| compound | symmetry | case | measured | method | remark | result |
|---|---|---|---|---|---|---|
| HgZnO2 | R-3m | - | - | HSE06 hybrid DFT | - | calculated minimum direct band gap 2.32 eV |
| Ta4N5 | I4/m | - | - | r2SCAN meta-GGA | - | theoretical density 13.12 g/cm^3; energy relative to competing phases 52 meV/atom; atomisation energy per atom 7.47 eV atom⁻¹; electronic density of states at the Fermi level N(E_F) 0.16 per eV per atom |
| CaO | P6_3/mmc | - | CaO (Fm-3m): volume 13.95 Å³/atom (298 K, diffraction) | HSE06 hybrid DFT | - | V/N 13.8 Å³/atom |
| BaCo(SO4)2 | R-3 | - | - | PBEsol+U | - | highest zone-centre vibrational wavenumber excluding the longitudinal-optical (LO) shift 1131 cm^-1; frequency ω of the phonon with the highest infrared intensity 1072 cm^-1; relative contribution of the strongest band to the total infrared intensity 53 %; integrated intensity of the strongest infrared band 3823 km/mol per formula unit; total IR intensity per unit volume 48.27 km/mol per Å³ |
| RuBO3 | R-3c | temperature: 300 | - | r2SCAN meta-GGA | - | τ_4ph⁻¹/τ_tot⁻¹ for heat-carrying modes (r2SCAN-BTE, T = 300 K) 2.2 %; phonon mean free path at 50% cumulative lattice thermal conductivity at 300 K (BTE, r2SCAN) 109.6 nm; increase in κ_L from natural abundance to isotopically pure at 300 K in r2SCAN 5.7 % |
| Hf2CO2 | P-3m1 | carriers: both | - | full matrix elements in PBEsol, on HSE06's bands | - | mobility of electrons from a full-matrix-element calculation 320 cm2/V·s; hole mobility μ_h (full matrix elements) 80 cm2/V·s |
| VPt3 | P63/mmc | (0001) surface | - | r2SCAN meta-GGA | - | surface energy 1.74 J/m2 |
| CuB3S4 | C2/m | (0 0 1) surface plane | - | r2SCAN meta-GGA | - | surface energy 0.49 J/m2 |
| ZrMoC2 | R3m | - | - | HSE06 hybrid DFT | - | calculated electronic band gap 0.00 eV |
| MgZrTiB6 | P6mm | spin-orbit: if heavy | - | phonons alone in r2SCAN, at 300 K | - | phonon contribution to the electrical resistivity at 300 K 6.42 μΩ·cm; electron λ_mfp (300 K, r2SCAN, any SOC correction applied) 44.2 nm |
| NaCaN4 | I4_1/amd | - | - | r2SCAN meta-GGA | - | net magnetization 0.00 μ_B/atom |
| Pt2Au4Zn | I4/mmm | - | - | r2SCAN meta-GGA | - | current spin polarisation (positive for majority spin) 0.00 %; lowest plasma frequency ω_p along any direction 7.50 eV; ω_p (maximum over directions) 7.86 eV; ρλ figure of merit 9.6 10⁻¹⁶ Ω m²; product of bulk resistivity and mean free path along the most favourable axis 9.3 10⁻¹⁶ Ω m²; product of bulk resistivity and mean free path along the least favourable axis 10.0 10⁻¹⁶ Ω m² |
| Li2Mg2S3 | P6_3/mmc | - | - | HSE06+D3 | - | enthalpy of formation -1.62 eV atom⁻¹ |
| MgNb6O16 | P1 | - | - | r2SCAN meta-GGA | - | V/N 12.0 Å³/atom |
| BNH | Cm | - | - | r2SCAN+D4 | - | net magnetization 0.00 μ_B/atom |
| Ca3HfAs2F4 | P-3m1 | - | - | r2SCAN meta-GGA | - | bulk modulus B_0 83 GPa |
| FeCo2Ni3 | Cmmm | - | - | r2SCAN meta-GGA | - | largest site-resolved magnetic moment 3.04 μ_B; net magnetization 1.57 T; absolute value of the spin polarization at E_F 62 %; min(E_non-FM) − E_FM 111 meV per magnetic atom |
| ZrMo8O26 | P-1 | - | - | r2SCAN meta-GGA | without LO-TO splitting | top zone-centre optical mode 1020 cm^-1 |
| Ba3LaAlTiO8 | Pc | - | - | r2SCAN meta-GGA | - | shear modulus 39 GPa; modulus of elasticity in tension 102 GPa |
| Ba3Al2Si3 | Cmcm | - | - | vdW-DF3-opt2 | - | theoretical density 4.21 g/cm^3; energy relative to competing phases 38 meV/atom; electronic density of states at the Fermi level N(E_F) 0.32 per eV per atom |
| 2H-TaTe2 | P63/mmc | - | - | r2SCAN+rVV10 | - | intraband plasma frequency for a-axis polarisation 0.32 eV; ω_p (E ∥ b) 0.32 eV; plasma energy along the c direction 0.32 eV; ω_p (maximum over directions) 0.32 eV |
| Ra2Pb | Fm-3m | (2 1 1) surface plane | - | r2SCAN meta-GGA | perhaps lowered by a distortion | surface energy 0.45 J/m2 |
| Rb2GaAlSn4 | Cc | - | - | HSE06 hybrid DFT | - | calculated minimum direct band gap 0.96 eV |
| BiGe2O6 | P-31m | (11-22) surface plane | - | r2SCAN+rVV10 | - | surface energy 1.01 J/m2 |